First-principles data

PBE predicts that ordered Ge0.375Si0.625 [#6] has a volume of 22 Å³ per atom.
rigid-ion Morse (force field) gives BaSrZr2O6 [Pmm2] (+1.5% uniaxial strain along [001]) (remark: doubtful) a volume of 15 Å³ per atom.
PBEsol gives NaAuZnO2 [#107] (at 7.5 GPa) a volume of 13 Å³ per atom.
PBE+D4 predicts that InBiOTe [#129] has a volume of 24 Å³ per atom.
LDA predicts that rutile TiO2 (+0.5% biaxial strain in the (001) plane) has a volume of 10 Å³ per atom. Experimentally, unstrained TiO2 (P42/mnm) has a volume of 10.41 Å³/atom (diffraction).
PBE predicts that Mn2SbBi [#187] has a volume of 22 Å³ per atom.
LDA gives zincblende InN (-3% biaxial strain in the (001) plane) a volume of 15 Å³ per atom. Experiment gives unstrained InN (P63mc) a volume of 15.39 Å³/atom (diffraction).
LDA+U predicts that YPtBi [#216] has a volume of 24 Å³ per atom.
PBEsol predicts that V3B4 [#71] (-2% biaxial strain in the (010) plane) has a volume of 8 Å³ per atom. In experiments on unstrained V3B4 (Immm), the volume is 8.52 Å³/atom (diffraction).
r2SCAN gives κ-Al2O3 (+1% biaxial strain in the (001) plane) a volume of 9 Å³ per atom. Measurements on unstrained Al2O3 (Pna21) find a volume of 8.97 Å³/atom (diffraction).
PBEsol gives MgCu4O5 [R-3m] (remark: doubtful) a volume of 9 Å³ per atom.
MACE-MPA-0 (machine-learned potential) gives MnCoNi6 [#25] (+2% uniaxial strain along [010]) a volume of 11 Å³ per atom.
PBE+U gives PtFe3Mn4O12 [P-1] a volume of 11 Å³ per atom.
MACE-MPA-0+D3(BJ) (machine-learned potential) predicts that WSTe [#187] has a volume of 21 Å³ per atom.
rev-vdW-DF2 predicts that MgSn5O6 [#99] has a volume of 18 Å³ per atom.
PBEsol predicts that Mo3CB2 [#38] has a volume of 11 Å³ per atom.
SevenNet-l3i5 (machine-learned potential) predicts that PdNiGe2 [#26] (-0.75% uniaxial strain along [010]) has a volume of 15 Å³ per atom.
PBEsol gives AlScInN3 [#44] a volume of 11 Å³ per atom.
r2SCAN+rVV10 gives Ru5Rh [#164] (+1.2% biaxial strain in the (0001) plane) a volume of 14 Å³ per atom.
LDA predicts that MgZn4O5 [R3m] (-2.25% biaxial strain in the (0001) plane) has a volume of 11 Å³ per atom.
MACE-MPA-0 (machine-learned potential) predicts that CdSiSb2 [#123] has a volume of 24 Å³ per atom.
PBE predicts that ordered Mg0.4Cd0.6Se0.2Te0.8 [#8] (-1.5% uniaxial strain along [010]) has a volume of 34 Å³ per atom.
PBEsol predicts that TaVS5 [Pm] has a volume of 20 Å³ per atom.
SCAN gives ordered InP0.75Sb0.25 [#38] a volume of 28 Å³ per atom.